Calculated properties

At the r²SCAN level, gahnite (zinc aluminate) (-3% (110) biaxial strain) shows an εs of 8.1. Experiment gives unstrained ZnAl2O4 (Fd-3m) a static permittivity of 8.6 (microwave dielectric measurement). At the PBEsol level, chalcopyrite copper aluminium diselenide (I-42d) (remark: doubtful) shows an εs of 10.2. When CuAlSe2 (I-42d) is measured, the static permittivity is 8.28 (in the basal plane, polarised infrared reflectivity). According to PBEsol, PbHf₂SiO₈ (Cmm2) (remark: doubtful: two programs disagree under PBEsol) has an εs of 37.9. At the PBEsol level, CuLaO₃ (Ama2) (remark: doubtful) shows an εs of 14.8. At the r²SCAN level, Ga₃AlMg₂O₈ (R-3m) shows an εs of 9.2. According to PBEsol, PdNa₂H₆ (Fm-3m) has an εs of 7.6. According to r²SCAN, KCs₃RbF₅ (Cm) has an εs of 7.9. At the PBEsol level, Zn₂Cd₂BeS₅ (Imm2) shows an εs of 9.4. At the PBEsol level, dolomite-type BaB₂SnO₆ (-1.5% equibiaxial strain in (0001), other strain components zero) shows an εs of 10.8. Measurements on unstrained BaB2SnO6 (R-3) find a static permittivity of 8.5 (ceramic, commercial LTCC product). At the r²SCAN level, Ca₂SeF₂ (I4/mmm) shows an εs of 14.4. According to PBEsol, Mg₄Se₃Te (Cm) has an εs of 7.6. According to PBEsol, 15R-zinc(II) sulfide (R3m) (uniaxial [11-20] strain of +1.2%) has an εs of 8.9. Experimentally, unstrained ZnS (phase not stated) has a static permittivity of 8.4 (radar frequency). At the PBEsol level, Pb₂Cd₂SeS₃ (C2) shows an εs of 70.8. At the PBEsol level, HfKO₃ (C2/m) shows an εs of 11.7. According to PBEsol, barium hexafluoronickelate(IV) (BaNiF₆) (R-3m) (uniaxial [1-100] strain of -1%) has an εs of 9.2. According to r²SCAN, Ga₄Se₃STe₂ (Cm) has an εs of 8.7.